Calculated properties

Q: What does DFT-r2SCAN give for a silicon atom occupying a germanium lattice site in tetragonal Ge2Pd2Sr in I4/mmm (on 1 of 10 sublattice sites)?
A: The mean density of states in a window of roughly ±0.4 eV centred on EF is 0.515 states/eV per atom.

Task: estimate the PBE+D3(BJ) result for a bromine atom occupying a sulfur lattice site (next to 3 Hf) in trigonal HfS2Se2Zr in P3m1 (1-in-8 doping, with +2.4% equibiaxial strain parallel to (0001)).
Answer: cell parameter a 3.759 angstrom, lattice constant c 11.82 angstrom, mean distance between the dopant and its 3 nearest neighbours 2.813 angstrom and relative variation of the volume per atom 1.110 %

Task: estimate the DFT-PBEsol result for trigonal Te in P3121.
Answer: cell parameter a 4.314 angstrom and lattice constant c 5.962 angstrom
Experiment gives it a = 4.46 Å (trigonal).

Task: estimate the DFT-PBEsol result for a thin film exposing the (110) face of AgAu5 (~8 Å slab cut parallel to {210} of the cubic parent structure, with Ni occupying the outermost Au sites).
Answer: vacuum work function 4.78 eV

Task: estimate the DFT (LDA) result for the monoclinic Bi3SbSeTe5 (010) surface in Cm (film thickness 6.5 Å) (remark: doubtful: the cells may differ in a second way, such as a distortion that only some of them made, so their differences needn't come from the stated change).
Answer: valence band maximum below the vacuum level 4.84 eV

Q: What does PBE+D3(BJ) give for trigonal Ga12S2SeTe9 in P31m (remark: doubtful)?
A: The electron effective mass m* is 0.15 mₑ.

Q: What does HSE06@PBE give for the (11-20) surface of K2Be2AsP in P-6m2 (7.6 Å film)?
A: The calculated minimum vertical band gap is 2.308 eV.

Q: What does DFT-PBE give for the (010) surface of WMo in Cmmm (13.5 Å film)?
A: The surface energy σ is 3.02 J/m².

Task: estimate the optB88-vdW result for a neutral aluminum-on-nickel antisite in monoclinic Al5Ni2 in C2/m (Ni-rich environment, 28 atoms per supercell) (remark: doubtful: it includes the strain energy of another functional's geometry).
Answer: E_form 2.26 eV

Task: estimate the DFT (LDA) result for trigonal Cd12S9Se2Te in P31m.
Answer: calculated electronic band gap 0.25 eV

Q: What does DFT-PBE give for a gallium atom occupying a silicon lattice site (site 1 of 3) in trigonal C2SiZr in P3m1 (dopant: Ga, 16.7%)?
A: The cell parameter a is 3.341 angstrom, the lattice constant c is 16.99 angstrom, the mean distance between the dopant and its 4 nearest neighbours is 2.093 angstrom and the relative variation of the volume per atom is 1.935 %.

Task: estimate the PET-OMat-S (machine-learned potential) result for monoclinic PtSSe7Sn3 in Cm.
Answer: polycrystalline transverse sound velocity 1.833 km/s and Debye temperature (elastic) 202.4 K

Task: estimate the DFT-r2SCAN result for a neutral nitrogen self-interstitial in hexagonal N3TaW2 in P-6m2 (24-site supercell, all Δμ = 0 relative to the elemental phases) (remark: doubtful: it includes the strain energy of another functional's geometry).
Answer: E_form 3.08 eV

Task: estimate the DFT-PBEsol result for the (010) surface of Nb2O5 in Pmmn (19.3 Å film).
Answer: surface energy σ 0.71 J/m²

Task: estimate the DFT (LDA) result for B27 SiTi.
Answer: mean density of states in a window of roughly ±0.2 eV centred on EF 0.291 states/eV per atom

Q: What does MACE-MPA-0 (machine-learned potential) give for the (110) surface of rock-salt TiN in Fm-3m (5.9 Å film)?
A: The surface energy σ is 2.62 J/m².

Task: estimate the DFT-PBE result for the monoclinic CN2NbW2 (100) surface in C2 (film thickness 6.1 Å) (remark: doubtful: it includes the strain energy of another functional's geometry).
Answer: surface energy σ 3.04 J/m²

Task: estimate the DFT-PBEsol result for tetragonal As3RbZn4 in P4/mmm.
Answer: cell parameter a 4.137 angstrom and lattice constant c 10.24 angstrom
Experimentally, As3RbZn4 (P4/mmm) has a = 4.171, c = 10.355 Å (200 K, diffraction).

Q: What does DFT-PBEsol give for monoclinic As2CrKS7 in C2?
A: The volume per atom is 24.7 Å3/atom.

Task: estimate the revTPSS result for orthorhombic NbSi4Ti3 in Pmmm.
Answer: mean density of states in a window of roughly ±0.4 eV centred on EF 0.580 states/eV per atom

Q: What does DFT-PBE give for N substituting for O (site 2 of 3) in thortveitite-type Cd2As2O7 in C2/m (1 in 21)?
A: The cell parameter a is 7.103 angstrom, the lattice parameter b is 9.256 angstrom, the lattice constant c is 4.982 angstrom, the mean distance between the dopant and its 2 nearest neighbours is 1.781 angstrom and the relative variation of the volume per atom is 0.272 %.

Q: What does r2SCAN+D3(BJ) give for SiSe2 in P21/c?
A: The cell parameter a is 6.308 angstrom, the lattice parameter b is 16.98 angstrom, the lattice constant c is 6.172 angstrom and the conventional unit-cell parameter β is 100.8 deg.

Q: What does DFT-PBEsol give for a gallium atom occupying a silicon lattice site (site 2 of 3) in trigonal C4NbSi3 in P3m1 (on 1 of 12 sublattice sites) (remark: doubtful: the average over energy may be far from the value at the Fermi level itself, and can even change the other way)?
A: The mean density of states in a window of roughly ±0.4 eV centred on EF is 0.240 states/eV per atom.

Q: What does DFT-r2SCAN give for a neutral zinc monovacancy in monoclinic CdMg2O4Zn in Cm (32-site supercell, all Δμ = 0 relative to the elemental phases)?
A: The E_form is 6.27 eV.

Q: What does DFT-PBE give for tetragonal MgSe2Sn in P4/mmm?
A: The volume per atom is 24.8 Å3/atom.

Q: What does DFT-PBEsol give for P substituting for C (site 3 of 3) in Ti8C5 in R-3m (20% P)?
A: The mean density of states in a window of roughly ±0.4 eV centred on EF is 0.512 states/eV per atom.

Task: estimate the AM05 result for the trigonal AsGaInSb (11-20) surface in P3m1 (film thickness 4.3 Å).
Answer: valence band maximum below the vacuum level 5.06 eV

Q: What does PBE0@PBE give for trigonal LaO3Y in P3m1?
A: The calculated electronic band gap is 6.61 eV.

Task: estimate the DFT-PBE result for the orthorhombic O4SiSn (110) surface in C222_1 (film thickness 5.3 Å).
Answer: conduction band minimum below the vacuum level 5.57 eV

Q: What does DFT-PBEsol give for the monoclinic AlB3N3P (010) surface in Cm (film thickness 5.6 Å)?
A: The surface energy σ is 1.09 J/m².

Q: What does PET-OMAD-S (machine-learned potential) give for a neutral N interstitial in NiB in Cmcm (24-atom cell, B-rich)?
A: The E_form is 3.78 eV.

Task: estimate the MACE-MPA-0 (machine-learned potential) result for monoclinic C5Ge3Si4Sn4 in Pm.
Answer: formation energy 0.42 eV/atom